Y2HgP2Br2 [R3m]; TPSS (remark: doubtful); electronic density of states near the Fermi level (within about 0.4 eV) 0.141 states/eV per atom
alpha-cristobalite SiO2; LDA; calculated E_g^dir 5.785 eV [measured: SiO2 (P42/mnm): optical gap 8.75 eV (single crystal, 290 K, optical absorption threshold)]